wurtzite AlSb
functional: RPA@r²SCAN
heat of formation: -0.3 eV per atom
expt.: AlSb (F-43m): formation enthalpy -50.4 kJ/mol (298 K, tabulated standard enthalpy)

orthorhombic GaTaO$_4$ (space group Cmmm)
functional: DFT-PBEsol
bulk modulus B$_0$: 206 GPa

cubic HgTe (space group F$\bar{4}$3m), uniaxially strained by -0.5% along [110]
functional: Stillinger-Weber (force field)
strain energy per atom: 0.108 meV per atom
uniaxial stress (tension positive): -0.204 GPa

BaZnS2O8 (space group R-3)
functional: DFT-PBEsol
remark: without LO-TO splitting
maximum zone-center phonon frequency (no LO-TO splitting): 1133 cm^-1

tetragonal AlB$_4$N$_5$ (space group I$\bar{4}$m2), uniaxially strained by +1% along [110]
functional: PET-MAD-S 1.6 (machine-learned potential)
average κ$_L$ at 300 K: 260.2 W/m·K
κ$_{lat}$ ⊥ c at 300 K: 320.7 W/m·K
direction-averaged lattice contribution to the thermal conductivity at 300 K with every element isotopically pure: 307.9 W/m·K

monoclinic RbLiTl$_2$BrCl$_3$ (space group Pm)
functional: LAK
calculated band gap: 3.7 eV

trigonal PdAgNiSn$_2$ (space group P3m1)
functional: DFT-r2SCAN
crystallographic density D$_x$: 9.249 g/cm^3
mean nearest-neighbor separation: 2.669 Å
a-axis lattice constant: 4.368 Å
c: 5.545 Å
average nearest-neighbor distance at the 11-coordinate Ag site: 2.962 Å

trigonal In$_2$GaNAs$_2$ (space group P3m1)
functional: DFT-PBEsol
cell volume per atom: 22 Å³/atom

Li2LaBiTe4 (space group P2/m)
functional: DFT-r2SCAN
heat of formation: -1.1 eV per atom

AuNi₂ZnN (space group P4/mmm, tetragonal)
functional: AM05
heat of formation: -0.1 eV per atom

rhombohedral SiGe (space group R$\bar{3}$m), (0001) biaxial strain, ε = +1.5%
functional: DFT (LDA)
calculated band gap: 0.1 eV
expt.: Si0.5Ge0.5 (alloy, amorphous): optical gap 1.43 eV (film, hydrogenated a-Si,Ge:H, about 50 at.% Ge, magnetron sputtered, Tauc plot)

trigonal Ti$_3$HfAl$_2$C$_2$ (space group P3m1)
functional: DFT-PBEsol
stiffness matrix element C33: 275.3 GPa
stiffness matrix element C44: 112.6 GPa
ν$_H$: 0.181
longitudinal sound velocity v$_l$ (polycrystalline): 7.172 km s⁻¹
polycrystalline transverse sound velocity: 4.477 km s⁻¹
elastic Debye temperature θ$_D$: 604.8 K

monoclinic CuSn (space group P2$_1$/m)
functional: DFT-HSE06
cell volume per atom: 19 Å³/atom
expt.: CuSn (P63/mmc): volume 19.33 Å³/atom (diffraction)

rhombohedral W$_3$Mo$_3$Al$_2$ (space group R32)
functional: PBEsol+DMFT
maximum PM-phase persistent d-shell moment: 0.070 Bohr magnetons
max. instantaneous d moment: 1.736 Bohr magnetons

monoclinic Li$_2$AlRhO$_4$ (space group P2/m)
functional: PBEsol+DMFT
maximum PM-phase persistent d-shell moment: 0.028 Bohr magnetons
max. instantaneous d moment: 0.988 Bohr magnetons

tetragonal Ir$_3$Ga$_2$Al (space group P4/mmm), (001) biaxial strain, ε = -0.75%
functional: DFT-PBEsol
cell volume per atom: 14 Å³/atom